With r²SCAN+rVV10, we obtain for neutral V_F in perovskite MgKF3 (40-atom cell) a theoretical maximum gap around the Fermi energy of 5.592 eV and a theoretical highest occupied to lowest unoccupied eigenvalue gap of 1.470 eV.

With DFT-PBE, we obtain for a neutral Zr vacancy (4-fold site) in HfZr2TiO8 (I-4) (24-atom cell) a theoretical maximum gap around the Fermi energy of 2.991 eV and a theoretical highest occupied to lowest unoccupied eigenvalue gap of 2.991 eV.

With DFT-HSE06, we obtain for neutral Se_Mg in ordered Mg0.5Cd0.5Se (P3m1, no. 156) (36-atom cell) a theoretical maximum gap around the Fermi energy of 1.994 eV and a theoretical highest occupied to lowest unoccupied eigenvalue gap of 1.994 eV.

With HSE06+D3(BJ), we obtain for neutral V_Zn in ZnCdMg2O4 (P3m1, no. 156) (32-atom cell) a theoretical maximum gap around the Fermi energy of 1.925 eV, a theoretical highest occupied to lowest unoccupied eigenvalue gap of 0.379 eV, a total spin moment per cell of 1.996 Bohr magnetons and a largest local spin magnetic moment μ_spin of 0.394 Bohr magnetons.

With PBE0@PBE, we obtain for WTeO6 (R-3) (under +1% of biaxial strain in the (0001) plane (on the ordered crystal's own axes)) a theoretical maximum gap around the Fermi energy of 3.699 eV and a theoretical highest occupied to lowest unoccupied eigenvalue gap of 3.699 eV.

Calculations on KBBF (KBe2BO3F2) (R32) with mBJ yield a theoretical maximum gap around the Fermi energy of 10.06 eV and a theoretical highest occupied to lowest unoccupied eigenvalue gap of 10.06 eV. As measured, it has an optical gap of 8.43 eV (UV absorption edge).

Calculations on neutral V_Si (site 2 of 2) in Si2SnGeO8 (Cmm2, no. 35) (24-atom cell) with HSE03 yield a theoretical maximum gap around the Fermi energy of 2.386 eV, a theoretical highest occupied to lowest unoccupied eigenvalue gap of 0.434 eV, a total spin moment per cell of 4 Bohr magnetons and a largest local spin magnetic moment μ_spin of 0.687 Bohr magnetons.

Calculations on B_Ge in GaScGeSiO7 (P1, no. 1) (1 in 4) with DFT-HSE06 yield a theoretical maximum gap around the Fermi energy of 3.367 eV, a theoretical highest occupied to lowest unoccupied eigenvalue gap of 2.190 eV, a total spin moment per cell of 1 Bohr magnetons and a largest local spin magnetic moment μ_spin of 0.497 Bohr magnetons.

Calculations on neutral V_P (site 4 of 6) in AlGa2P3 (P3m1, no. 156) (36-atom cell) with PBE+D4 yield a theoretical maximum gap around the Fermi energy of 0.635 eV and a theoretical highest occupied to lowest unoccupied eigenvalue gap of 0.000 eV.

With PW91, we obtain for Ge3Si11 (Cm) a theoretical maximum gap around the Fermi energy of 0.500 eV and a theoretical highest occupied to lowest unoccupied eigenvalue gap of 0.500 eV.

With PBE0@PBE, we obtain for theta-Al2O3 (C2/m, no. 12) a theoretical maximum gap around the Fermi energy of 7.313 eV and a theoretical highest occupied to lowest unoccupied eigenvalue gap of 7.313 eV. As measured, Al2O3 (C2/m) has a band gap of 7.4 eV (θ).

With DFT-PBE, we obtain for Cu substituting for Sn in rock-salt SnS (Fm-3m) (1 in 16) a theoretical maximum gap around the Fermi energy of 0.235 eV and a theoretical highest occupied to lowest unoccupied eigenvalue gap of 0.000 eV. In experiments on undoped SnS (Pnma), the band gap is 1.01 eV (powder, diffuse reflectance spectroscopy).

With DFT (LDA), we obtain for neutral V_Te (site 2 of 6) in BiSb3Te6 (P1, no. 1) (30-atom cell) a theoretical maximum gap around the Fermi energy of 0.308 eV and a theoretical highest occupied to lowest unoccupied eigenvalue gap of 0.308 eV. In the lab, undoped BiSb3Te6 (alloy, R-3m) shows a band gap of 0.17 eV (FTIR absorption edge).

With DFT-r2SCAN, we obtain for CoVSi (I-4m2, no. 119) (under -1% of biaxial strain in the (001) plane (on the ordered crystal's own axes)) a theoretical maximum gap around the Fermi energy of 0.752 eV and a theoretical highest occupied to lowest unoccupied eigenvalue gap of 0.752 eV.

Calculations on ordered MgS0.5Se0.5 (R-3m, no. 166) with RPBE+D3 yield a theoretical maximum gap around the Fermi energy of 2.073 eV and a theoretical highest occupied to lowest unoccupied eigenvalue gap of 2.073 eV.

Calculations on a neutral Sr vacancy in SrCa2F6 (I4/mmm) (36-atom cell) with HSE06+D3(BJ)-ATM yield a theoretical maximum gap around the Fermi energy of 8.219 eV, a theoretical highest occupied to lowest unoccupied eigenvalue gap of 0.448 eV, a total spin moment per cell of 2 Bohr magnetons and a largest local spin magnetic moment μ_spin of 0.236 Bohr magnetons.

With revPBE, we obtain for neutral H_i in NbYO4 (P2/c, no. 13) (24-atom cell) a theoretical maximum gap around the Fermi energy of 3.316 eV and a theoretical highest occupied to lowest unoccupied eigenvalue gap of 0.026 eV. Experimentally, undoped NbYO4 (C2/c) has a band gap of 4.4 eV (transmittance).

Calculations on α-PbO2-type GeO2 with DFT-r2SCAN yield a theoretical maximum gap around the Fermi energy of 2.718 eV and a theoretical highest occupied to lowest unoccupied eigenvalue gap of 2.718 eV. Measurements on GeO2 (amorphous) find an optical gap of 5.63 eV.

With HSE06@PBE, we obtain for neutral V_O (next to 3 Al) in AlGaIn2O6 (P-6m2, no. 187) (30-atom cell) a theoretical maximum gap around the Fermi energy of 1.877 eV and a theoretical highest occupied to lowest unoccupied eigenvalue gap of 0.645 eV.

With PBE+D3(BJ), we obtain for SnO (Pmn21, no. 31) a theoretical maximum gap around the Fermi energy of 1.295 eV and a theoretical highest occupied to lowest unoccupied eigenvalue gap of 1.295 eV. Experimentally, SnO (P4/nmm) has a band gap of 0.7 eV (indirect, optical absorption).

With DFT-HSE06, we obtain for neutral V_Nb in trigonal NbLiO3 (40-atom cell) (remark: doubtful: the run may have ended in a false, metastable or unconverged electronic or spin state) a theoretical maximum gap around the Fermi energy of 1.627 eV, a theoretical highest occupied to lowest unoccupied eigenvalue gap of 0.118 eV, a total spin moment per cell of 1 Bohr magnetons and a largest local spin magnetic moment μ_spin of 0.532 Bohr magnetons. Measurements on undoped NbLiO3 (trigonal, R3c) find a band gap of 4.2 eV (single crystal).

Calculations on Zn4MgSSe4 (R3m, no. 160) with r²SCAN+D3(BJ) yield a theoretical maximum gap around the Fermi energy of 2.060 eV and a theoretical highest occupied to lowest unoccupied eigenvalue gap of 2.060 eV.

With DFT-HSE06, we obtain for NbKO3 (Pm, no. 6) (under +2.25% of biaxial strain in the (001) plane) a theoretical maximum gap around the Fermi energy of 3.003 eV and a theoretical highest occupied to lowest unoccupied eigenvalue gap of 3.003 eV.

Calculations on B_Si (site 3 of 3) in moissanite-6H (SiC) (1 in 24) with DFT-PBE yield a theoretical maximum gap around the Fermi energy of 1.798 eV and a theoretical highest occupied to lowest unoccupied eigenvalue gap of 0.000 eV. Experimentally, undoped SiC (6H, P63mc) has a band gap of 3.0 eV (300 K).